Calculated properties

Compound & Space group & System & Method & Remark & Result & measured \\
\hline
B2NP & P3m1 & - & GGA-PBEsol & - & lowest zone-center optical phonon frequency (negative if imaginary) 265.6 cm^-1; average κL at room temperature 54.16 W/mK; 300 K lattice thermal conductivity (LTC) transverse to the c axis 51.22 W/mK; phonon thermal conductivity along the c-axis at room temperature 60.03 W/mK; mean phonon thermal conductivity κph at room temperature, excluding phonon-isotope scattering 56.45 W/mK & - \\
Ir3S8 & R-3 & - & r2SCAN+rVV10 & doubtful: it includes the strain energy of another functional's geometry & E_f -0.53 eV/atom & - \\
Ir4GeSi & P4mm & - & PET-OMat-S (machine-learned potential) & without LO-TO splitting & top zone-centre optical mode 468 cm^-1 & - \\
NiAu2Si & I4/mmm & - & HSE & - & lowest zone-center optical phonon frequency (negative if imaginary) -81.35 cm^-1 & - \\
Ti3CN2 & Cm & - & GGA-PBEsol & - & isotropic aggregate VP 8.972 km/s; isotropic aggregate VS 4.784 km/s; ΘD (elastic) 742.3 K & - \\
MgIn2SnO6 & P-3m1 & - & PET-OMat-S+D3(BJ) (machine-learned potential) & - & polycrystalline shear modulus in the Voigt-Reuss-Hill approximation 28.76 GPa; E_VRH 77.77 GPa; elastic constant C11 200.0 GPa; elastic constant C12 97.23 GPa; elastic constant C13 84.32 GPa; elastic constant C33 69.02 GPa & - \\
ordered CsK0.5Rb0.5AuP & Pm & - & HSE & - & computed band gap 1.38 eV & - \\
tetragonal perovskite PbTiO3 & - & under biaxial strain of +3% in the (100) plane & GGA-PBEsol & without LO-TO splitting & top zone-centre optical mode 716 cm^-1 & unstrained PbTiO3 (tetragonal, P4mm): highest zone-centre phonon = 794 cm⁻¹ (single crystal, A1(LO3) mode, Raman) \\
NaNbS3 & R-3 & - & GGA-PBEsol & - & ΘD (elastic) 253.7 K & - \\
TaTiSi2P2 & P4mm & - & r²SCAN & - & cell volume per atom 14.9 Å³/atom & - \\
TiCrSn2O8 & Immm & - & PET-OMat-S (machine-learned potential) & - & cell volume per atom 11.5 Å³/atom & - \\
GaB3As3Sb & P3m1 & - & GGA-PBEsol & - & polycrystalline shear modulus in the Voigt-Reuss-Hill approximation 73.52 GPa; E_VRH 178.5 GPa; elastic constant C11 198.9 GPa; elastic constant C12 63.41 GPa; elastic constant C13 35.44 GPa; elastic constant C33 273.6 GPa & - \\
ordered Hf0.5Zr0.5SeTe & Pm & - & optB88-vdW & - & DOS near EF (about ±0.2 eV) 0.174 states/eV per atom & - \\
RuOF & P3m1 & - & r2SCAN-L & - & maximum site-projected spin moment 0.710 μ_B & - \\
CuC2NH2Br & P-1 & under biaxial strain of -2.4% in the (010) plane & HSE06+D3(BJ) & - & cell volume per atom 13.2 Å³/atom & unstrained CuC2NH2Br (P-1): volume = 13.89 Å³/atom (120 K, diffraction) \\
CsPbO6I & P312 & - & r²SCAN & - & computed band gap 2.09 eV & - \\
Sr2PtO4 & Cmmm & - & HSE & - & computed band gap 2.63 eV & - \\
C54 TiGe2 & Fddd & - & HSEsol & - & cell volume per atom 15.2 Å³/atom & volume = 15.97 Å³/atom (diffraction) \\
Ti4Mo & R-3m & - & HSE & doubtful: it includes the strain energy of another functional's geometry & E_f -0.01 eV/atom & - \\
Cs3WO3F3 & R3 & - & GGA-PBEsol & - & cell volume per atom 21.2 Å³/atom & - \\
ordered Hf0.5Zr1.5Pt & P4mm & - & PET-OMAD-S (machine-learned potential) & - & cell volume per atom 19.1 Å³/atom & - \\
In3As2P & I-4m2 & - & PBEsol0 & - & computed direct gap Eg,dir 0.992 eV & In3As2P (alloy, F-43m): band gap = 0.7 eV (0 K, transmission edge and photoluminescence) \\
Rb2PBr5 & I4mm & - & r²SCAN & - & effective mass of electrons 0.63 m₀ & - \\
InGa3P2Sb2 & P-4m2 & - & GGA-PBEsol & - & lowest zone-center optical phonon frequency (negative if imaginary) 47.16 cm^-1 & - \\